Calculated properties

compound & space group & case & observed & method & remark & result \\
\hline
ScCu5Sb & No. 123 & - & - & HSE06 & - & density of states within about 0.2 eV of the Fermi level 0.389 states/eV per atom \\
Au5SnAs2 & No. 71 & - & - & HSE06 & - & formation energy 0.1 eV/atom \\
PtZr2Se3Te2S & No. 8 & - & - & LDA & doubtful: it includes the strain energy of another functional's geometry & formation energy -0.9 eV/atom \\
Bi6O8S & No. 148 & - & - & GW (G₀W₀@HSE06) & - & onset of strong absorption (10 per μm) 3.754 eV; reflectance at 589 nm 19.02 %; refractive index at 589 nm 2.547; extinction coefficient at 589 nm 0.000; refractive index at 193 nm 2.157; extinction coefficient at 193 nm 1.595 \\
C9H14Br6N2O4 & P21 & on the lattice of C9H14Cl6N2O4 & - & Hartree-Fock & - & calculated band gap 11.6 eV \\
Y4FeNi3 & No. 139 & - & - & HSE06 & - & volume 19 Å³/atom \\
TaMoRh2 & No. 123 & at a pressure of 2.5 GPa & - & r2SCAN & - & calculated band gap 0.0 eV \\
Pb2HgSe2Cl2 & No. 12 & - & - & mBEEF & doubtful: it includes the strain energy of another functional's geometry & formation energy -0.7 eV/atom \\
SrPtCl6 & No. 166 & - & - & TASK & - & calculated band gap 2.1 eV \\
Cs3SO4H & No. 215 & - & - & HSE06 & - & formation energy -1.6 eV/atom \\
YI3O9 & No. 14 & - & - & CHGNet 0.3.0 (machine-learned potential) & - & bulk modulus 16 GPa \\
Au2GaSn2 & Cmc21 & -2.4% uniaxial strain along [010] & - & MACE-MPA-0 (machine-learned potential) & - & energy relative to the unstrained cell 1.496 meV/atom; uniaxial stress, positive in tension -0.756 GPa \\
alpha-cadmium diphosphide & - & at a pressure of 4 GPa & CdP2 (Pna21) at ambient pressure: volume = 23.07 Å³/atom (diffraction) & HSE06 & - & volume 22 Å³/atom \\
InB3N3Sb & No. 156 & - & - & HSE06 & doubtful: it includes the strain energy of another functional's geometry & formation energy -0.4 eV/atom \\
Y2TiPd6 & P6/mmm & on the lattice of Y2TiCu6 & - & PBEsol+DMFT & - & largest lasting moment of a d shell in the paramagnet 0.541 μB; largest instantaneous moment of a d shell 1.713 μB; mass enhancement of the quasiparticles 1.270 \\
CsRbCdNiF6 & F-43m & spins alternating (111) planes & - & AM05 & doubtful: it includes the strain energy of another functional's geometry & energy relative to the ferromagnetic start -14.00 meV per Ni atom \\
Ba4Ni & No. 43 & - & - & r2SCAN & - & formation energy 0.0 eV/atom \\
FePdNi2N & P4/mmm & - & - & MACE-MPA-0 (machine-learned potential) & - & volume 11 Å³/atom \\
RaIrPtO6 & No. 163 & - & - & PBEsol & - & net magnetic moment 0.1 μB/atom \\
Co3PtNi2 & No. 156 & - & - & N12 & doubtful: it includes the strain energy of another functional's geometry & formation energy 0.1 eV/atom \\
Ni5Al & No. 123 & - & - & HSE06 & doubtful: the cell isn't fully relaxed & formation energy -0.2 eV/atom \\
Cs3Cl2Br & No. 187 & ε_[0001] = +1.6%, uniaxial & - & rSCAN & - & mean electron effective mass 0.41 m_e \\
ZrPt5Co2 & No. 139 & ferromagnetic & - & HSE06 & - & volume 15 Å³/atom \\
In2SSe2 & No. 71 & in the Sc2SSe2 lattice & - & PBEsol & - & density of states within about 0.2 eV of the Fermi level 0.224 states/eV per atom \\